Calculated properties

* Sr3Cu2AgAs3 [R32]: DFT-r2SCAN energy of formation -0.9 eV/atom
* tetragonal NaScBa2O4 [P4/mmm]: MACE-MPA-0 (machine-learned potential) energy of formation -2.7 eV/atom
* KLi2F3 [Immm], +0.8% biaxial strain in the (010) plane: PET-MAD-S 1.6 (machine-learned potential) lowest optical phonon at the zone centre (negative if imaginary) 129.8 cm⁻¹
* LiSn2I5 [C2], +2% uniaxial strain along [100]: DFT-HSE06 computed smallest direct gap 1.949 eV
* tetragonal ZnIrMo [P4mm]: HISS+SOC computed band gap 0.0 eV
* CoSn [Cmcm]: DFT-HSE06 computed band gap 0.0 eV; vs measured: CoSn (P6/mmm): band gap 0 eV (metallic, no gap)
* trigonal Al3GaIn2N6 [P3m1]: DFT-r2SCAN (remark: without LO-TO splitting) top optical phonon 829 cm-1
* rhombohedral Ga5InSb6 [R3], biaxial ε∥ = -2%, (0001) plane: DFT-HSE06 computed smallest direct gap 0.653 eV, energy relative to the unstrained cell 10.14 meV/atom, mean in-plane stress, positive in tension -2.709 GPa
* PtRhAl2 [Fm-3m]: PET-OMAD-S (machine-learned potential) lowest optical phonon at the zone centre (negative if imaginary) 128.4 cm⁻¹
* trigonal ThCu2Sb2 [P-3m1]: DFT (LDA) volume 22 Å³/atom
* monoclinic calcium metavanadate [C2/m]: DFT-r2SCAN static permittivity 11; vs measured: static permittivity 10.2 (ceramic, microwave frequency)
* orthorhombic Zn2Ca2Eu [Cmmm]: HISS (remark: without LO-TO splitting) top optical phonon 174 cm-1
* HfTaSi2C4 [P3m1]: MACE-MPA-0 (machine-learned potential) elastic constant C44 17.01 GPa, Poisson's ratio (Hill average) 0.380, longitudinal speed of sound in a polycrystal 5.548 km/s, transverse speed of sound in a polycrystal 2.443 km/s, elastic Debye temperature 351.1 K
* monoclinic ordered GaP0.5As0.5 [Cm]: HSEsol volume 21 Å³/atom
* tetragonal InMgCa [P4/nmm], at 1 GPa: DFT-r2SCAN lattice constant a 4.446 Å, lattice constant c 8.241 Å, density 3.653 g/cm³, mean distance to the nearest neighbour 3.089 Å, shortest distance from Ca to its first shell of neighbours 3.257 Å, longest distance from Ca to its first shell of neighbours 4.014 Å
* orthorhombic RuW2 [Cmmm]: PET-OMat-S (machine-learned potential) energy of formation 0.2 eV/atom
* tetragonal Al3Co4W [I4/mmm]: WC (remark: doubtful: it includes the strain energy of another functional's geometry) energy of formation -0.4 eV/atom
* orthorhombic AlZnNO [Pmc21]: vdW-DF-cx volume 11 Å³/atom
* tetragonal PbZrHf [P4/nmm]: DFT-HSE06 computed band gap 0.0 eV
* trigonal ordered CdS0.5Se0.25Te0.25 [P3m1]: BEEF-vdW bulk modulus 42 GPa
* vacancy-ordered double perovskite cesium hexachlorohafnate: DFT-PBEsol (remark: without LO-TO splitting) top optical phonon 323 cm-1
* rhombohedral B5PAs3Sb [R3m]: GFN1-xTB (tight binding) shear modulus (Hill average) 117.3 GPa, Young's modulus (Hill average) 279.7 GPa, elastic constant C11 324.2 GPa, elastic constant C12 71.53 GPa, elastic constant C13 57.23 GPa, elastic constant C33 341.7 GPa
* monoclinic calcium tungsten oxide [P2/c], biaxial ε∥ = +1.6%, (100) plane: PET-MAD-S 1.6 (machine-learned potential) volume 13 Å³/atom; vs measured: unstrained CaWO4 (I41/a): volume 13.03 Å³/atom (diffraction)
* Ca2CuO3 [Immm], +1% biaxial strain in the (100) plane: PBEsol+DMFT largest lasting moment of a d shell in the paramagnet 0.761 μB, largest instantaneous moment of a d shell 0.909 μB
* trigonal Sn2ZrS4Se2 [P3m1], at 4 GPa: r2SCAN+D3(BJ) computed band gap 0.7 eV
* skippenite (Bi2Se2Te) [R-3m], at 6 GPa: r2SCAN+D3(BJ) change in volume -11.05 %
* Ba3Ca2Bi2O2 [P-4m2]: DFT-r2SCAN density 5.676 g/cm³, mean distance to the nearest neighbour 2.802 Å, lattice constant a 5.174 Å, lattice constant c 10.29 Å, mean distance from the Ba site to its 2 nearest neighbours 2.599 Å
* tetragonal Co3Ni2Ag [P4/mmm]: EAM (force field) (remark: doubtful: it relaxed to a cell whose proportions differ from the given one's by over 8%) volume 12 Å³/atom
* cubic TaAlCa2O6 [Fm-3m]: r2SCAN+rVV10 energy of formation -3.4 eV/atom
* orthorhombic cesium nitrite [Amm2]: vdW-DF3-opt2 computed smallest direct gap 2.477 eV
* Cu2Zn3 [R-3m]: r2SCAN+SOC density of states within about 0.2 eV of the Fermi level 0.200 states/eV per atom
* tetragonal ZnBeGe2As4 [I-4]: WC mean electron mass 0.20 m_e